Crystal  Space group  System  Method  Remark  Result  lab value
Rb  #229  (001) in-plane biaxial strain of +1.6%  DFT (PBEsol)  doubtful: the k-mesh, or the interpolation on it, may be too coarse  volume 86.3 Å³/atom  unstrained Rb (Im-3m): volume 88.23 Å³/atom (77 K, diffraction)
Al2AsSb  #115  -1.2% uniaxial deformation along [001]  HSE06 hybrid DFT  -  computed band gap 1.42 eV  -
L12 PtCu3  -  +1.2% uniaxial deformation along [001]  PET-OMat-S (machine-learned potential)  -  energy relative to the unstrained cell 0.615 meV/atom; uniaxial stress, positive in tension 1.273 GPa  -
hcp Sc  #194  -4.5% uniaxial deformation along [0001]  PW91  -  resistivity times mean free path, ρλ (in the basal plane) 13.78 10⁻¹⁶ Ω m²; resistivity times mean free path, ρλ (along c) 5.028 10⁻¹⁶ Ω m²; energy relative to the unstrained cell 15.03 meV/atom; uniaxial stress, positive in tension -4.374 GPa  -
hcp La  P63/mmc  at 2 GPa  DFT (PBEsol)  doubtful  mean Fermi velocity 3.646 10⁵ m/s  -
intermetallic TiAg2Al  #99  -  r2SCAN meta-GGA  -  phonon-limited resistivity at 300 K 16.6 μΩ cm  -
titanium zirconium nitride TiZr3N4  #139  -  DFT (PBEsol)  -  energy of formation -1.88 eV/atom  -
rock-salt BaS  -  -  GW (G0W0@LDA)  -  computed smallest direct gap 3.702 eV  smallest direct gap 3.94 eV (NaCl type, single crystal, 2 K, direct gap at X point)
cubic SrF2  -  (110) in-plane biaxial strain of -0.75%  PET-OMAD-S (machine-learned potential)  -  volume 15.8 Å³/atom  unstrained SrF2 (Fm-3m): volume 15.54 Å³/atom (diffraction)
BeSO4  #82  (001) in-plane biaxial strain of -1.2%  DFT-LDA  -  mean electron mass 0.61 m_e  -
NbCo2Al  P4/mmm  -  DFT (PBEsol)  -  elastic constant C13 158.3 GPa; elastic constant C33 318.5 GPa; elastic constant C44 122.5 GPa; Drude plasma energy (mean over directions) 5.285 eV; Drude plasma energy (in the basal plane) 5.245 eV; Drude plasma energy (along c) 5.367 eV  -
cubic LaH2  -  (001) in-plane biaxial strain of +3%  DFT-LDA  -  density of states within about 0.2 eV of the Fermi level 0.326 states/eV per atom; mean Fermi velocity 4.971 10⁵ m/s; energy relative to the unstrained cell 6.081 meV/atom; mean in-plane stress, positive in tension 2.416 GPa  -
rock-salt SrTe  #225  -  WC  -  mean electron mass 0.33 m_e  -
aluminum boride AlB2  #191  -  SCAN  -  density of states within about 0.4 eV of the Fermi level 0.120 states/eV per atom  -
wurtzite ZnS  P63mc  at 5 GPa  PET-OMAD-S (machine-learned potential)  -  shear modulus (Hill average) 33.42 GPa; Young's modulus (Hill average) 89.99 GPa; elastic constant C11 144.4 GPa; elastic constant C12 79.75 GPa; elastic constant C13 64.21 GPa; elastic constant C33 173.8 GPa  ZnS (P63mc) at ambient pressure: shear modulus 33.3 GPa (single crystal), Young's modulus 87.3 GPa (single crystal), C11 122 GPa (single crystal, ultrasonic), C12 59 GPa (single crystal, ultrasonic), C13 50.9 GPa, C33 140 GPa (single crystal, ultrasonic)
rock-salt ScN  Fm-3m  -  DFT (PBE)  -  volume 11.4 Å³/atom  volume 10.94 Å³/atom (diffraction)
CdHgSeTe  #156  -  PET-OMAD-S (machine-learned potential)  -  lowest optical phonon at the zone centre (negative if imaginary) 21.90 cm⁻¹  -
strontium silicide SrSi2  #191  -  r2SCAN+D3(BJ)-ATM  -  lowest optical phonon at the zone centre (negative if imaginary) -84.90 cm⁻¹  -
CaGaSiH  P3m1  -  PET-OMAD-S (machine-learned potential)  -  shear modulus (Hill average) 38.71 GPa; Young's modulus (Hill average) 94.33 GPa; elastic constant C11 140.1 GPa; elastic constant C12 43.87 GPa; elastic constant C13 26.82 GPa; elastic constant C33 66.62 GPa  -
intermetallic HfMo2  #227  -  r2SCAN meta-GGA  -  phonon-limited resistivity at 300 K 12.2 μΩ cm  -
nickel germanide Ni3Ge  #221  at the lattice parameters of Ni3Sn  DFT (PBEsol)  -  mean distance to the nearest neighbour 2.601 Å; mean distance from the Ge site to its 12 nearest neighbours 2.601 Å  -
antifluorite Rb2S  #225  -  GW (G0W0@PBEsol)  -  computed band gap 3.60 eV  -
α-quartz SiO2  #152  8 GPa  non-SCC DFTB (tight binding)  -  volume 10.4 Å³/atom  SiO2 (P3221) at ambient pressure: volume 12.56 Å³/atom (298 K, diffraction)
fluorite-type LuH2  -  +2.25% biaxial strain in (001), no Poisson relaxation  vdW-DF-cx  -  density of states within about 0.2 eV of the Fermi level 0.198 states/eV per atom; mean Fermi velocity 7.111 10⁵ m/s; energy relative to the unstrained cell 7.003 meV/atom; mean in-plane stress, positive in tension 4.601 GPa  -